crystal & symmetry & system & experiment & functional & remark & result \\
\hline
YAlO$_3$ & Imma, no. 74 & - & YAlO3 (Pnma): longitudinal speed of sound = 8.13 km/s (at room temperature, from the elastic moduli and density); YAlO3 (perovskite structure, Pnma): transverse speed of sound = 4.57 km/s (polycrystal) & DFT (PBE) & - & longitudinal sound velocity v$_l$ (polycrystalline) 7.771 km/s; v$_t$ (polycrystal) 4.330 km/s; θ$_D$ from the mean sound velocity 657.7 K \\
MnTlNiO$_4$ & Imma, no. 74 & - & - & PBE+U & - & cell length a 6.357 angstrom; cell length b 6.401 angstrom; c-axis length 8.541 angstrom \\
PdVGeSi & Pm, no. 6 & - & - & DFT (PBE) & - & near-Fermi-level density of states (DOS, window half-width ≈ 0.2 eV) 0.556 states/eV per atom \\
SrPbZr$_2$O$_6$ & Pmm2, no. 25 & uniaxially strained by +1.5% along [010] & - & DFT (PBEsol) & - & V/N 14.4 Å^3/atom \\
shandite Co$_3$Sn$_2$S$_2$ & - & biaxially strained by +1.5% in the (10$\bar{1}$0) plane & - & MACE-MPA-0 (machine-learned potential) & - & strain energy per atom 4.273 meV/atom; avg. in-plane stress (+ = tension) 2.810 GPa \\
Al$_6$N$_2$As$_3$Sb & P3m1, no. 156 & - & - & PBE0 & - & calculated energy band gap 0.00 eV \\
PbSiCSn & R3m & at 1.5 GPa & - & rev-vdW-DF2 & - & near-Fermi-level density of states (DOS, window half-width ≈ 0.2 eV) 0.292 states/eV per atom \\
2H-SiGe & - & uniaxially strained by -1.2% along [11$\bar{2}$0] & - & DFT (PBEsol) & - & min. optical phonon freq. at Γ (imag. as negative) 65.04 cm⁻¹ \\
NbSi$_5$C$_6$ & P3m1, no. 156 & biaxially strained by +0.8% in the (0001) plane & - & DFT (PBEsol) & - & V/N 11.1 Å^3/atom \\
CaH$_2$ & P4$_2$/mnm, no. 136 & at p = 16 GPa & CaH2 (Pnma) at ambient pressure: volume = 12.25 Å³/atom (150 K, diffraction) & DFT (PBEsol) & - & V/N 11.0 Å^3/atom \\
Ti2GeSi3 & C2 & -3% biaxial strain in the (001) plane & - & DFT (PBE) & - & near-Fermi-level density of states (DOS, window half-width ≈ 0.2 eV) 0.373 states/eV per atom \\
Nd2MnO4 & Fmmm & - & - & DFT (PBEsol) & - & near-Fermi-level density of states (DOS, window half-width ≈ 0.4 eV) 1.593 states/eV per atom; largest local magnetic moment (spin contribution) 3.069 Bohr magnetons \\
Hf$_2$Ru$_5$N$_7$ & C2/m, no. 12 & - & - & rev-vdW-DF2 & - & V/N 10.3 Å^3/atom \\
NiAuSn$_2$ & P$\bar{3}$m1, no. 164 & - & - & BLYP & - & calculated energy band gap 0.00 eV \\
Hf2SiGe & C2/m & - & - & r2SCAN meta-GGA & - & formation energy -0.47 eV atom⁻¹ \\
SrMnCO2 & Pmmm & - & - & DFT (PBE) & doubtful: it includes the strain energy of another functional's geometry & formation energy -0.99 eV atom⁻¹ \\
Ag$_3$Cu$_2$NiSn$_2$ & Pmm2, no. 25 & biaxially strained by -2.25% in the (001) plane & - & MACE-MPA-0 (machine-learned potential) & - & strain energy per atom 4.973 meV/atom; avg. in-plane stress (+ = tension) -2.047 GPa \\
Sc$_6$NiTe$_2$ & P$\bar{6}$2m, no. 189 & - & - & DFT (PBE) & doubtful: it includes the strain energy of another functional's geometry & formation energy -0.68 eV atom⁻¹ \\
In3Ga5N8 & Pm & +1.5% biaxial strain in the (001) plane, other dimensions held & - & DFT (PBEsol) & - & mean nearest-neighbour (NN) spacing 1.999 angstrom; shortest In–neighbor distance in the first coordination shell 2.127 angstrom; maximum distance from In to its first-shell neighbors 2.191 angstrom \\
TiGeSi$_2$N$_4$O$_2$ & P1, no. 1 & uniaxial strain ∥ [010]: +2.4%, transverse dimensions constant & - & MACE-MPA-0 (machine-learned potential) & - & strain energy per atom 4.507 meV/atom; uniaxial stress (+ tensile, − compressive) 4.444 GPa \\
WMo$_2$Pt$_6$ & C2/m, no. 12 & uniaxially strained by -2.4% along [001] & - & DFT (PBEsol) & - & maximum distance from Pt to its first-shell neighbors 2.804 angstrom; average transverse strain 0.649 % \\
B2 RuAl & - & uniaxial strain ∥ [110]: +2.4%, transverse dimensions constant & - & r2SCAN meta-GGA & - & near-Fermi-level density of states (DOS, window half-width ≈ 0.2 eV) 0.768 states/eV per atom; mean magnitude of the group velocity on the Fermi surface 5.681 10⁵ m/s; strain energy per atom 8.780 meV/atom; uniaxial stress (+ tensile, − compressive) 8.619 GPa \\
Ta$_2$O$_5$ & Cmmm, no. 65 & uniaxially strained by -3% along [100] & unstrained Ta2O5 (Pmmm): volume = 12.73 Å³/atom (diffraction) & PET-OMat-S (machine-learned potential) & - & V/N 14.0 Å^3/atom \\
Sc$_2$GaAlN$_4$ & Imm2, no. 44 & - & - & PET-OMat-S (machine-learned potential) & - & V/N 10.5 Å^3/atom \\